In the lab, bulk InN (P63mc) shows a band gap of 0.7 eV (300 K, direct). hybrid DFT (HSE06) predicts that an InN(101̄0) slab (film thickness 12.4 Å) has a computed E_gap of 0.83 eV.

DFT-PBE predicts that a Zn₄SSe₂Te(112̄0) slab (space group P3m1, trigonal) (film thickness 4.1 Å) has a computed E_gap of 2.75 eV.

In the lab, bulk KSbS2 (C2/c) shows a band gap of 1.67 eV (polycrystal, 300 K, database entry flagged as not calculated). DFT (r2SCAN) predicts that a KSbS₂(001) slab (space group C2/c, monoclinic) (film thickness 11.7 Å) has a computed E_gap of 1.65 eV.

DFT (LDA) predicts that an InGa(110) slab (space group Pm3̄m, cubic) (film thickness 7.5 Å) has a computed E_gap of 0.00 eV.

In experiments on GaAlO3 (alloy, R-3c), the band gap is 6.45 eV (film, XPS energy-loss onset). HSE06@PBE gives a GaAlO₃(112̄0) slab (space group R3c, rhombohedral) (film thickness 9.9 Å) a computed E_gap of 3.78 eV.

In experiments on Cd2P3I (C2/c), the band gap is 1.74 eV (powder). HSE03 predicts that Cd2P3I (space group C2/c) has a computed E_gap of 1.60 eV.

PBE+D3(BJ) gives a 2D form of Zn₂PBr (space group R3m, rhombohedral) (2-layer) (remark: doubtful: the gap is so narrow that the bands may be crossed or inverted) a computed E_gap of 0.09 eV.

DFT-PBEsol gives a ThCr2Si2-type ScCo₂Si₂(100) slab (film thickness 5.6 Å) a computed E_gap of 0.00 eV.

DFT (LDA) gives YGaO₃ (space group R3c, rhombohedral) a computed E_gap of 3.76 eV.

DFT-PBEsol gives ScInN₂ (space group P3m1, trigonal) a computed E_gap of 0.89 eV.

DFT (LDA) predicts that a β-NaS(112̄0) slab (space group P6₃/mmc, hexagonal) (film thickness 6.8 Å) has a computed E_gap of 1.13 eV.

As measured, Hg3Li (P63/mmc) has a band gap of 0 eV (DO_19, a metal, no gap). DFT-PBE predicts that Hg3Li (space group P63/mmc) has a computed E_gap of 0.00 eV.

DFT (r2SCAN) predicts that a 2D form of Nb₂MoWSe₈ (remark: doubtful: the gap is so narrow that the bands may be crossed or inverted) has a computed E_gap of 0.05 eV.

rVV10 gives Ti₂SeS (space group Imm2, orthorhombic) a computed E_gap of 0.00 eV.

DFT-PBE gives a Ge₃C(112̄0) slab (space group P3m1, trigonal) (film thickness 7.2 Å) (remark: doubtful: the gap is so narrow that the bands may be crossed or inverted) a computed E_gap of 0.13 eV.

DFT (LDA) predicts that the (100) surface of SiGeO4 (space group P21) (4.4 Å film) has a computed E_gap of 4.12 eV.

PBE+rVV10L predicts that a TiPtSi₂(010) slab (space group Pmn2₁, orthorhombic) (film thickness 16.4 Å) has a computed E_gap of 0.00 eV.

In the lab, bulk GeO2 (rutile, P42/mnm) shows a band gap of 4.68 eV (10 K, optical absorption). HSE06@PBE gives the (100) surface of argutite (GeO₂) (film thickness 11.1 Å) a computed E_gap of 3.74 eV.

HSE06@PBE predicts that NbSeSBr2 (space group C2/m) has a computed E_gap of 1.78 eV.

DFT-PBE predicts that the (010) surface of TiRuO4 (space group Cmmm) (13.3 Å film) has a computed E_gap of 0.00 eV.

Experimentally, bulk Au (Fm-3m) has a band gap of 0 eV (a metal, no gap). DFT-PBE predicts that a bcc Au(001) slab (film thickness 5.0 Å) has a computed E_gap of 0.00 eV.

HSE06@PBE predicts that HfSnO₄ (space group I4₁md, tetragonal) has a computed E_gap of 4.09 eV.

r2SCAN+D4 predicts that BiAlS₃ (space group P3m1, trigonal) has a computed E_gap of 1.86 eV.

PBE+D3(BJ) predicts that CeTe₃ (space group Cmcm, orthorhombic) has a computed E_gap of 0.00 eV.

As measured, CoTe2 (Pnnm) has a band gap of 0 eV (a metal, no gap). PBE+D2 predicts that 1T-CoTe₂ has a computed E_gap of 0.00 eV.

As measured, bulk SrRuO3 (Pnma) has a band gap of 0 eV (a metal, no gap). DFT-PBE predicts that a GdFeO3-type SrRuO₃(100) slab (film thickness 5.5 Å) has a computed E_gap of 0.00 eV.

optB86b-vdW gives a 2D form of Sn₂S₃Se (space group Cm, monoclinic) (2-layer) a computed E_gap of 1.03 eV.

In experiments on bulk Pt3In2 (P63/mmc), the band gap is 0 eV (a metal, no gap). DFT-PBE predicts that a Pt₃In₂(0001) slab (space group P6₃/mmc, hexagonal) (film thickness 13.7 Å) has a computed E_gap of 0.00 eV.

PBE+D3(BJ) predicts that a 2D form of Ga₂SeS (space group P6₃mc, hexagonal) (4-layer) has a computed E_gap of 1.13 eV.

PBEsol+D3 predicts that a TlBi(110) slab (space group F4̄3m, cubic) (film thickness 19.4 Å) has a computed E_gap of 0.00 eV.

HSEsol predicts that a Pb₅S₃SeTe(112̄0) slab (space group R3m, rhombohedral) (film thickness 6.4 Å) has a computed E_gap of 0.97 eV.

DFT-PBEsol predicts that HfZrSn₂O₈ (space group Pmm2, orthorhombic) has a computed E_gap of 2.92 eV.